intermetallic Y3CuZn2 [No. 123] was studied in r2SCAN, where its theoretical energy gap equals 0.00 eV.
intermetallic TiAuIn [No. 216] was studied in SCAN, where its cell volume per atom equals 20.3 Å3/atom.
Within r2SCAN+D3(BJ), CsCl-type rhodium aluminide (+1% [110] uniaxial strain) is found to have a cell volume per atom of 13.1 Å3/atom.
Within rVV10, Sn2Cd3SeTe4 [R-3m] (on the lattice of Sn2Ge3SeTe4) (remark: doubtful) is found to have a density of electronic states g(E) within roughly 0.2 eV on either side of the Fermi level of 0.261 states/eV per atom.
beryllium zinc selenide (Be3ZnSe4) [No. 215] was studied in HSE06, where its cell volume per atom equals 18.5 Å3/atom.
rocksalt hafnium carbide was studied in PBEsol, where its cell volume per atom equals 12.2 Å3/atom.
Within SCAN+rVV10, ZrIrAl [P63/mmc] is found to have a heat of formation of -0.87 eV atom⁻¹.
intermetallic V5Pd [No. 65] (-2.25% [001] uniaxial strain) was studied in SevenNet-l3i5 (machine-learned potential), where its lowest zone-centre optic mode frequency (negative when imaginary) equals -66.13 1/cm.
Within TASK, gallium aluminum arsenide (GaAl2As3) [No. 21] is found to have an electron band mass of 0.21 m_e.
ordered Cs0.5Rb0.5K2TeH [No. 139] was studied in r2SCAN, where its average ε∞ equals 3.624, its directionally averaged long-wavelength refractive index equals 1.904 and its extraordinary minus ordinary refractive index equals 0.004.
Within PBEsol, intermetallic ScGa3Al2 [No. 164] is found to have a bulk modulus of 81 GPa.
AuMg4 [I4/mmm] was studied in HISS, where its theoretical energy gap equals 0.00 eV.
Within r2SCAN, Ti3Zn2Ga [P4/mmm] (+0.75% biaxial strain in the (001) plane) is found to have a density of electronic states g(E) within roughly 0.2 eV on either side of the Fermi level of 0.905 states/eV per atom, a total energy per atom referenced to zero strain of 0.719 meV/atom and an average in-plane stress (tensile positive) of 0.851 GPa.
Within PBEsol, layered perovskite rubidium tetrafluoromanganate(II) (remark: doubtful: two programs disagree under PBEsol) is found to have a theoretical energy gap of 2.16 eV.
Sc4InAl [P-6m2] was studied in HSE06, where its bulk modulus equals 73 GPa.
potassium tetrachloropalladate(II) [No. 123] was studied in HSE06, where its theoretical min. direct gap equals 3.206 eV. As measured, it has an optical gap of 1.83 eV (single crystal, 8 K, optical absorption).
iron gallium germanide (Fe2Ga2Ge) [No. 164] was studied in PBEsol (remark: not the ground state; without LO-TO splitting), where its highest optical phonon frequency at Γ equals 285 1/cm.
Within HSE06, intermetallic Ni2CuSn [No. 139] (under biaxial strain of +2% in the (001) plane, other dimensions fixed) (remark: doubtful: it relaxed to a cell whose proportions differ from the given one's by over 8%; without LO-TO splitting) is found to have a highest optical phonon frequency at Γ of 214 1/cm.
Within SevenNet-0 (machine-learned potential), gold aluminum sulfide (AuAlS2) [No. 13] is found to have a heat of formation of -0.68 eV atom⁻¹.
HfZr4VN6 [P3m1] was studied in HSE06 (remark: not the ground state; doubtful), where its density of electronic states g(E) within roughly 0.4 eV on either side of the Fermi level equals 0.359 states/eV per atom.
Within optB88-vdW, Sr3Ag2Sn2P4 [P-3m1] is found to have a density of electronic states g(E) within roughly 0.4 eV on either side of the Fermi level of 0.294 states/eV per atom.
Within PET-OMat-S (machine-learned potential), ZnSiN2 [I-42d] is found to have a lowest zone-centre optic mode frequency (negative when imaginary) of 169.1 1/cm.
Within r2SCAN+D3(BJ), BeO [P42/mnm] (+4.5% biaxial strain in the (110) plane) is found to have a cell volume per atom of 7.5 Å3/atom. Measurements on unstrained BeO (P42/mnm) find a volume of 6.97 Å³/atom (diffraction).
Au3TaSe4 [P-43m] was studied in PBEsol, where its theoretical energy gap equals 0.37 eV.
Within MACE-MPA-0 (machine-learned potential), Zn2SnSiAs4 [I-4] is found to have a cell volume per atom of 24.2 Å3/atom.
IrCuAl3 [I4mm] was studied in HSE06, where its density of electronic states g(E) within roughly 0.2 eV on either side of the Fermi level equals 0.260 states/eV per atom, its Hill shear modulus equals 40.29 GPa, its E_VRH equals 110.4 GPa, its second-order elastic constant C11 equals 251.1 GPa, its second-order elastic constant C12 equals 93.89 GPa and its second-order elastic constant C13 equals 115.0 GPa.
Within PBEsol, Sn2Ge5C [No. 35] is found to have a cell volume per atom of 22.3 Å3/atom.
Within r2SCAN, HfTiC [Fmmm] is found to have a density of electronic states g(E) within roughly 0.2 eV on either side of the Fermi level of 0.449 states/eV per atom, an unscreened plasma energy averaged over polarisation directions of 4.474 eV and a product of resistivity and electron mean free path, averaged over directions of 12.57 10⁻¹⁶ Ω m².
Within HSE06, TiWZn4 [F-43m] is found to have a density of electronic states g(E) within roughly 0.2 eV on either side of the Fermi level of 0.375 states/eV per atom.
hafnium indium nitride (HfIn3N4) [No. 221] (-0.8% (110) biaxial strain) was studied in MACE-MPA-0 (machine-learned potential), where its lowest zone-centre optic mode frequency (negative when imaginary) equals 68.58 1/cm.
Within MACE-MPA-0 (machine-learned potential), La2YO3 [P-3m1] (-2.4% biaxial strain in the (0001) plane) is found to have a cell volume per atom of 15.5 Å3/atom.
silver zinc lead sulfide (Ag2ZnPbS4) [No. 82] (-0.5% (001) biaxial strain) was studied in PET-OMat-S (machine-learned potential) (remark: without LO-TO splitting), where its highest optical phonon frequency at Γ equals 277 1/cm.